{"compound": "GaAlAsSb", "space_group": "P3m1", "system": "+1.2% uniaxial strain along [1-100]", "method": "PET-MAD-S 1.6 (machine-learned potential)", "mean atomic volume [A^3/atom]": 26}
{"compound": "NbMo", "space_group": "Cmm2", "system": "-1.5% biaxial strain in the (001) plane", "method": "PET-OMAD-S (machine-learned potential)", "mean atomic volume [A^3/atom]": 16}
{"compound": "hexagonal SiO₂ (silicon dioxide)", "space_group": "P6₂22, no. 180", "system": "under uniaxial strain of +1.5% in the [11̄00] direction", "method": "DFT (r2SCAN)", "mean atomic volume [A^3/atom]": 14, "experimental value": "unstrained SiO2 (P6222): volume = 13.23 Å³/atom (diffraction)"}
{"compound": "rhombohedral Sc₃InN₄", "space_group": "R3̄m, no. 166", "system": "under uniaxial strain of -3% in the [0001] direction", "method": "DFT (PBEsol)", "mean atomic volume [A^3/atom]": 11}
{"compound": "tetragonal Sr₂TiSnO₆", "space_group": "I4/m, no. 87", "system": "(001) biaxial strain, ε = -1.2%", "method": "optB88-vdW", "mean atomic volume [A^3/atom]": 13}
{"compound": "Mn3Fe3Co2", "space_group": "P-4m2", "method": "DFT (PBEsol)", "remark": "doubtful", "mean atomic volume [A^3/atom]": 11}
{"compound": "rhombohedral VTaNb₂N₄", "space_group": "R3̄m, no. 166", "method": "DFT (PBEsol)", "mean atomic volume [A^3/atom]": 10}
{"compound": "monoclinic Cr₃Mn₃As₂", "space_group": "C2, no. 5", "method": "DFT (PBE)", "mean atomic volume [A^3/atom]": 13}
{"compound": "orthorhombic WMoN₂", "space_group": "Pmc2₁, no. 26", "system": "(100) biaxial strain, ε = -1.5%", "method": "SevenNet-l3i5 (machine-learned potential)", "mean atomic volume [A^3/atom]": 10}
{"compound": "tetragonal Sr₂SbH", "space_group": "P4/mmm, no. 123", "method": "SevenNet-l3i5 (machine-learned potential)", "mean atomic volume [A^3/atom]": 31}
{"compound": "rhombohedral KNbSe₃", "space_group": "R3m, no. 160", "method": "DFT (PBE)", "mean atomic volume [A^3/atom]": 28}
{"compound": "TaWN2", "space_group": "Cm", "system": "-0.8% biaxial strain in the (001) plane", "method": "MACE-MPA-0 (machine-learned potential)", "mean atomic volume [A^3/atom]": 12}